zinc-blende InP (110) in F-43m, 10.5 Å thin film; GGA-PBEsol (remark: doubtful: it includes the strain energy of another functional's geometry); surface energy per unit area: 0.7 J m-2; vs experiment: surface energy = 0.86 J/m² (single crystal, (110) face, indentation bend fracture)
Ru-Ga compound Ru3Ga4 in P-1, neutral vacancy on the gallium sublattice (6-fold site), Ga-rich limit, 35-atom supercell; GGA-PBE (remark: doubtful: it includes the strain energy of another functional's geometry); formation enthalpy: 1.6 eV
Fe-Co-Pt compound Fe3Co5Pt2 in P4/mmm; GGA-PBE; electronic density of states near the Fermi level (within about 0.4 eV): 0.832 states/eV per atom; near-EF spin polarization: -54.25 %; maximum spin magnetic moment on a single atom: 2.793 μ_B
rock-salt TiC in Fm-3m; AM05; electronic density of states near the Fermi level (within about 0.4 eV): 0.156 states/eV per atom
SnGeSTe in R3m, (11-20) surface, 4.2 Å film; GGA-PBE (remark: doubtful: it includes the strain energy of another functional's geometry); surface energy per unit area: 0.1 J m-2
Hf-Rh compound HfRh3 in Pm-3m, (111) surface, 9.1 Å thin film; optB88-vdW (remark: doubtful: it includes the strain energy of another functional's geometry); surface energy per unit area: 2.3 J m-2
L12 Au3Pt, substitutional zinc impurity at the platinum site, substitution level 1/8; LDA (remark: doubtful: it includes the strain energy of another functional's geometry); ΔE_sub: -1.1 eV
Ba2SiGeO6 in P21; r²SCAN (remark: doubtful: it includes the strain energy of another functional's geometry); ΔE_mix vs. P212121 BaGeO3 and P212121 BaSiO3: 3.965 meV/atom
ruthenium nickel germanide RuNiGe4 in R-3m, neutral germanium on the nickel site, 24-atom cell, μi = μi(pure element); r²SCAN (remark: doubtful: it includes the strain energy of another functional's geometry); formation enthalpy: 1.8 eV
InGaAl4P6 in P3m1; GGA-PBE (remark: doubtful: it includes the strain energy of another functional's geometry); ΔE_mix vs. P3m1 GaAl2P3 and P3m1 InAl2P3: 3.848 meV/atom
BiSbTe3, atomically thin sheet; LAK; ionization potential: 5.2 eV
cubic ZrOS (001), 11.5 Å thin film; HSE06@PBE; ionization potential: 5.5 eV
niobium tungsten molybdenum sulfide Nb2W2MoS10, substitutional antimony impurity at the sulfur site (site 4 of 5) in a sheet, substitution level 1/20; r²SCAN; a-axis lattice constant: 3.268 Å; cell parameter along the b axis: 14.19 Å; separation of the outermost nuclei along the surface normal: 3.682 Å; average nearest-neighbor distance at the 3-coordinate dopant site: 2.849 Å; areal strain based on area per atom: -0.158 %
Mo3CrN4 in P-3m1; SevenNet-l3i5 (machine-learned potential); enthalpy of formation: -0.5 eV per atom
ordered Sn0.5Si2.5C in Cm; PET-OMAD-S (machine-learned potential) (remark: without LO-TO splitting); top zone-centre optical mode: 734 cm^-1
ordered Mg0.5Zn0.5O (11-20) in P3m1, 8.2 Å thin film; HSE06@PBE; calculated Eg (direct): 3.793 eV; vs experiment: Mg0.5Zn0.5O (alloy, P63mc): band gap = 4.5 eV (film)